PBE0@PBE run on ordered Si1.5Ge1.5N4 in No. 6, -2.25% (001) biaxial strain finished: calculated band gap = 5.74 eV
DFT (PBEsol) run on Au2CdMnCl6 in R3 (remark: doubtful) finished: mean distance to the nearest neighbour = 2.471 Å, lattice constant c = 18.28 Å
DFT (PBEsol) run on zinc-blende Si0.5Ge0.5, -1.5% (001) biaxial strain finished: energy relative to the unstrained cell = 4.796 meV/atom, mean in-plane stress, positive in tension = -2.389 GPa
PBE+D3 run on ferroelectric NaNO2, ε_[010] = -1%, uniaxial finished: electron effective mass = 2.93 electron masses
rVV10 run on Pd1 S4 Ti1 in No. 10 finished: shear modulus (Hill average) = 21.98 GPa, Young's modulus (Hill average) = 56.38 GPa, Poisson's ratio (Hill average) = 0.283
DFT-LDA run on Hf1 Mn2 in No. 194, -1% (11-20) biaxial strain finished: lattice constant a = 4.760 Å, lattice constant c = 7.873 Å, density = 12.26 g/cm³, mean distance to the nearest neighbour = 2.487 Å, shortest distance from Hf to its first shell of neighbours = 2.769 Å, longest distance from Hf to its first shell of neighbours = 2.949 Å; vs lab value: unstrained Hf1 Mn2 (P63/mmc): a = 4.995, c = 8.213 Å (diffraction)
DFT (PBEsol) run on HfSnO4 in Cmmm, -0.8% biaxial strain in the (010) plane finished: calculated band gap = 2.43 eV
optB88-vdW run on HfSe2, sheet finished: calculated band gap = 0.74 eV
HSE06@PBE run on HfZrSiGeO8 in I-4m2, +1.5% uniaxial strain along [110] finished: calculated smallest direct gap = 6.628 eV
PBE0 run on GeSiO4 in Cmmm finished: calculated band gap = 5.31 eV
DFT (PBEsol) run on Bi-IV, +0.8% (001) biaxial strain finished: longest distance from Bi to its first shell of neighbours = 3.739 Å, strain normal to the (001) plane = -0.595 %
DFT (PBEsol) run on Cd1 Li2 O4 Si1 in No. 12 finished: calculated band gap = 2.28 eV
DFT-LDA run on RuIrCu4Al6 in P2/m finished: formation energy = -0.28 eV per atom
optB88-vdW run on As1 Fe1 S1 in No. 14, biaxially strained by -3% in the (100) plane, cell otherwise fixed finished: electron effective mass = 2.41 electron masses
PET-OMat-S (machine-learned potential) run on inverse spinel Mg2SnO4 in Imma finished: volume = 12.0 Å³ per atom
DFT (PBE) run on Ag1 H2 Na1 O2 in No. 18, ε_[100] = +1%, uniaxial (remark: doubtful) finished: hole mass (harmonic mean over directions) = 1.637 m_e
DFT-LDA run on 2H-SnS2 in No. 164, -0.8% (0001) biaxial strain finished: calculated smallest direct gap = 1.671 eV; vs lab value: unstrained SnS2 (P-3m1): smallest direct gap = 2.88 eV (optical measurement)
HSE06@PBE run on trigonal Se, ε_[11-20] = -0.75%, uniaxial finished: calculated smallest direct gap = 1.679 eV; vs lab value: unstrained Se (P3221): smallest direct gap = 1.95 eV (at an unstated temperature)
PET-MAD-S 1.6 (machine-learned potential) run on Al2 C3 Zr5 in No. 166, +0.8% (11-20) biaxial strain finished: volume = 16.8 Å³ per atom
WC run on quadruple perovskite CaCu3Mn4O12 finished: magnetic moment = 0.45 μB per atom
RPBE run on C8 Cs1 in No. 70 (remark: doubtful) finished: density of states within about 0.4 eV of the Fermi level = 0.184 states/eV per atom
GFN1-xTB (tight binding) run on C1 N4 Ti4 V1 in No. 71, +1.6% (001) biaxial strain finished: energy relative to the unstrained cell = 6.058 meV/atom, mean in-plane stress, positive in tension = 6.701 GPa
DFT (PBE) run on Li3In in Pm-3m finished: density = 2.962 g/cm³, mean distance to the nearest neighbour = 2.996 Å, lattice constant a = 4.236 Å, mean distance from the Li site to its 12 nearest neighbours = 2.996 Å
rSCAN run on A15 Nb3Al in No. 223 (remark: doubtful: it includes the strain energy of another functional's geometry) finished: formation energy = -0.21 eV per atom; vs lab value: formation enthalpy = -77 kJ/mol, or -0.2 eV/atom (powder, 298 K, Knudsen effusion vapour pressure)